HfSiC2 (#186) (under biaxial strain of -0.75% in the (0001) plane) was studied in PET-OMAD-S (machine-learned potential), where its volume per atom equals 12.9 A^3/atom.

the cadmium mercury zinc sulfide CdHg2ZnS4 (#8) was studied in PBEsol, where its volume per atom equals 23.8 A^3/atom.

Within MACE-MPA-0 (machine-learned potential), ZrSi6C4Ge3 (#160) is found to have a volume per atom of 14.9 A^3/atom.

Within r2SCAN+D3(BJ), 312 MAX phase Ti3C2Ge (at p = 4.5 GPa) is found to have a volume per atom of 11.8 A^3/atom.

Within r2SCAN, Cd2Sn2AsP3 (#1) is found to have a volume per atom of 26.2 A^3/atom.

Within vdW-DF, PbSn4S5 (I4/mmm) is found to have a volume per atom of 27.6 A^3/atom.

SnSi2Ge3 (#156) (under uniaxial strain of +0.8% in the [1-100] direction) was studied in GFN1-xTB (tight binding), where its volume per atom equals 24.8 A^3/atom.

Within MACE-MPA-0 (machine-learned potential), the sodium yttrium zirconium oxide NaYZr2O6 (#38) is found to have a volume per atom of 14.6 A^3/atom.

ZrRuGe2Si2 (#5) (under uniaxial strain of -1% in the [010] direction) was studied in MACE-MPA-0 (machine-learned potential), where its volume per atom equals 15.6 A^3/atom.

the Pt-Sn compound Pt2Sn (#194) (at p = 20 GPa) was studied in LDA, where its volume per atom equals 15.4 A^3/atom.

TiSiO4 (#216) was studied in PBE, where its volume per atom equals 20.9 A^3/atom.

Within PET-OMat-S (machine-learned potential), ferroelectric LiTaO3 (R3c) (-2.4% biaxial strain in the (0001) plane) is found to have a volume per atom of 10.5 A^3/atom. In experiments on unstrained LiTaO3 (R3c), the volume is 10.56 Å³/atom (diffraction).